Q: What does MACE-MPA-0 (machine-learned potential) give for Sc2AuIn8 (space group P4/mmm)?
A: The mean atomic volume is 23.9 Å³ per atom.

Q: What does MACE-MPA-0 (machine-learned potential) give for IrPtNiGa (space group P4/nmm)?
A: The mean atomic volume is 13.8 Å³ per atom.

Task: estimate the CHGNet 0.3.0 (machine-learned potential) result for KPrS2 (space group R-3m).
Answer: mean atomic volume 28.8 Å³ per atom
Experimentally, KPrS2 (R-3m) has a volume of 27.77 Å³/atom (302 K, diffraction).

Task: estimate the EAM (force field) result for Co4NiCu5 (space group Cm) ((100) biaxial strain, ε = +1.2%).
Answer: mean atomic volume 11.7 Å³ per atom

Q: What does PET-MAD-S 1.6 (machine-learned potential) give for YCo2Si2 (space group I4/mmm) (under 5 GPa pressure)?
A: The mean atomic volume is 13.9 Å³ per atom.

Task: estimate the PET-OMAD-S (machine-learned potential) result for AlYMg2 (space group Fm-3m).
Answer: mean atomic volume 21.7 Å³ per atom

Task: estimate the PBEsol result for Sc8ZrN6 (space group R-3) (under 4.5 GPa pressure).
Answer: mean atomic volume 13.5 Å³ per atom

Task: estimate the PET-MAD-S 1.6 (machine-learned potential) result for Au3In2 (space group P-3m1).
Answer: mean atomic volume 21.3 Å³ per atom

Task: estimate the PET-OMat-S+D3(BJ) (machine-learned potential) result for Mg3S2Se (space group P-4m2).
Answer: mean atomic volume 23.4 Å³ per atom

Task: estimate the r2SCAN-L result for Ti3Al (space group P63/mmc) ((10-10) biaxial strain, ε = -2.4%).
Answer: mean atomic volume 16.0 Å³ per atom
When unstrained Ti3Al (P63/mmc) is measured, the volume is 16.72 Å³/atom (300 K, diffraction).

Q: What does PBEsol give for Gd2CuO4 (space group I4/mmm) (under 2 GPa pressure)?
A: The mean atomic volume is 12.4 Å³ per atom.
Experiment gives Gd2CuO4 (I4/mmm) at ambient pressure a volume of 12.85 Å³/atom (diffraction).

Q: What does rVV10 give for C4H6N2Te2Ge (space group Pmmn)?
A: The mean atomic volume is 16.0 Å³ per atom.

Task: estimate the r2SCAN result for Ba2ScC4 (space group I4/mmm).
Answer: mean atomic volume 20.1 Å³ per atom

Task: estimate the PBEsol result for WPdNi2Ge2 (space group P4mm).
Answer: mean atomic volume 13.4 Å³ per atom

Q: What does PET-MAD-S 1.6 (machine-learned potential) give for A15 V3Au (space group Pm-3n) ((111) biaxial strain, ε = -0.75%)?
A: The mean atomic volume is 14.1 Å³ per atom.
As measured, unstrained V3Au (Pm-3m) has a volume of 15.57 Å³/atom (diffraction).

Task: estimate the Stillinger-Weber (force field) result for ordered CdS0.75Te0.125Se0.125 (space group Pm).
Answer: mean atomic volume 26.2 Å³ per atom